First-principles data

[GGA-PBEsol] NiPd₂Co₅ in R3m: maximum local spin moment = 1.796 μ_B
[GGA-PBEsol] NiTa2O6 in P42/mnm, (100) surface, 4.7 Å film: maximum local spin moment = 1.526 μ_B
[SCAN+rVV10] In₃Y₉N₂ in P-3m1, Fe_{In} center (site 2 of 2), 1-in-6 replacement: maximum local spin moment = 3.053 μ_B
[HSE] VTl₂Cl₆ in Fm-3m: maximum local spin moment = 1.107 μ_B
[PBEsol+SOC] Ta2VO6 in P-31m, (11-20) surface, 7.7 Å film: maximum local spin moment = 2.100 μ_B, largest single-atom μ_orb (magnitude) = 0.059 μ_B
[PBEsol+U] FeAsO₄ in Pmn2₁, (100) face, 5.8 Å thick (remark: not the ground state): maximum local spin moment = 4.143 μ_B
[r²SCAN] AgBC₄N₄ in P-43m, Ti_{Ag} center, 1-in-4 replacement (remark: doubtful): maximum local spin moment = 1.249 μ_B
[r²SCAN] MnSr₂S₂F₂ in P-4m2: maximum local spin moment = 4.261 μ_B
[r²SCAN+rVV10] CrNa₂F₄ in P2₁/c, (010) face, 14.0 Å thick: maximum local spin moment = 3.259 μ_B
[r²SCAN] Al₅Mn in P-62m, (10-10) face, 4.0 Å thick: maximum local spin moment = 3.516 μ_B
[r²SCAN+D3(BJ)-ATM] AlRuLa₂O₆ in R-3, (11-20) face, 11.1 Å thick: maximum local spin moment = 0.663 μ_B
[HSE] rutile VO2 in P42/mnm, (101) surface, 7.2 Å film (remark: doubtful: the cells may be in different spin or electronic states, so their differences needn't come from the stated change): maximum local spin moment = 1.247 μ_B
[GGA-PBEsol] wolframite-type MoNiO₄ in P2/c (remark: not the ground state): maximum local spin moment = 1.476 μ_B; vs lab value: MoNiO4 (C2/m): ordered moment = 1.62 μB (for Ni, 1.5 K, neutron powder diffraction)
[PBEsol+U] Ni₂LaO₄ in C2/c: maximum local spin moment = 0.538 μ_B
[optB88-vdW] orthorhombic CuGeO₃, P_{O} center (3-fold site), 1-in-24 replacement (remark: not the ground state): maximum local spin moment = 0.533 μ_B
[HISS] MnNaRb₂F₆ in I4/mmm, (100) face, 8.8 Å thick: maximum local spin moment = 3.482 μ_B
[HISS] Na₃SbCo₂O₆ in C2/m, (010) face, 9.1 Å thick: maximum local spin moment = 2.711 μ_B
[TASK] Tb₂Ba₃O₅Cl₂ in I4/mmm: maximum local spin moment = 5.825 μ_B
[r²SCAN] VAlO₄ in Pnc2, Br_{O} center (next to 2 Al and 1 V), 1-in-16 replacement (remark: doubtful: differences from other cells or methods may come from unequal k-meshes, smearings or other settings): maximum local spin moment = 0.765 μ_B
[HSE] RuRbF₆ in R-3m, (11-20) face, 7.8 Å thick: maximum local spin moment = 1.877 μ_B
[LDA] VOF2 in Pnn2: maximum local spin moment = 1.115 μ_B
[M06-SX] AlRu₂BiO₆ in R3: maximum local spin moment = 1.525 μ_B
[LDA+U] K2Na3LiNi2O4 in C222: maximum local spin moment = 0.946 μ_B
[TASK] YFeF6 in Fm-3m, (001) surface, 12.3 Å film: maximum local spin moment = 4.413 μ_B